| crystal | space group | system | functional | average volume per atom [Å^3/atom] | experiment |
|---|---|---|---|---|---|
| Pd₈Ag | #139 | - | PET-OMat-S (machine-learned potential) | 15.7 | - |
| MgAgGaTe₃ | #8 | - | PBEsol | 31.1 | - |
| IrRhNi₂Al₄ | #166 | - | AM05 | 12.6 | - |
| Cr2TaMoC4 | Pmm2 | - | PBEsol | 9.4 | - |
| RbCrSe₂O₈ | #147 | - | CHGNet 0.3.0 (machine-learned potential) | 16.1 | - |
| CrCo3S4 | P-43m | +1% biaxial strain in the (001) plane | PBEsol | 16.2 | - |
| rhombohedral graphite (C) | #166 | at 8 GPa | vdW-DF-cx | 7.7 | C (R-3m) at ambient pressure: volume = 8.74 Å³/atom (diffraction) |
| BaAl₂ZrO₆ | #14 | -2.4% biaxial strain in the (001) plane | MACE-MPA-0 (machine-learned potential) | 13.9 | - |
| BeAg2GeSe4 | Ama2 | - | MACE-MPA-0 (machine-learned potential) | 24.2 | - |
| MnCu₄Al₅ | #123 | -0.75% biaxial strain in the (100) plane | PBEsol | 12.7 | - |
| FeC₆Sn₂N₆ | #147 | - | r2SCAN+rVV10 | 15.3 | - |
| Bi₂WO₆ | #12 | - | r2SCAN | 13.9 | volume = 14.40 Å³/atom (diffraction) |
| Y8P4TeSe3 | Imm2 | at 2 GPa | PET-OMat-S (machine-learned potential) | 23.7 | - |
| MnFe₃Se₄ | #111 | - | PBEsol | 18.8 | - |
| W3Au | Pm-3n | -1.6% uniaxial strain along [111] | HISS | 15.8 | - |
| C₃₀H₁₈ | #14 | - | rVV10 | 9.1 | volume = 9.30 Å³/atom (100 K, diffraction) |
| ordered In₀.₂Ga₀.₂Al₀.₆Sb | #160 | R3m order with 21% unlike pairs | r2SCAN | 30.5 | - |
| Ni₂Ge | #194 | +1.6% uniaxial strain along [11-20] | PBEsol | 11.5 | - |
| C₆H₄BrNO | #14 | - | rVV10 | 11.7 | volume = 12.52 Å³/atom (290 K, diffraction) |
| YRuIr | #74 | - | PBEsol | 17.4 | - |
| MgHg₂Te₃ | #164 | - | mBEEF | 27.3 | - |
| Fe₄CoNi₁₅ | #123 | at 12 GPa | EAM (force field) | 10.4 | - |
| K₂SCl₄Br₂ | #139 | - | PBEsol | 26.5 | - |
| Tm₃PbC | #221 | - | PET-OMat-S (machine-learned potential) | 22.6 | - |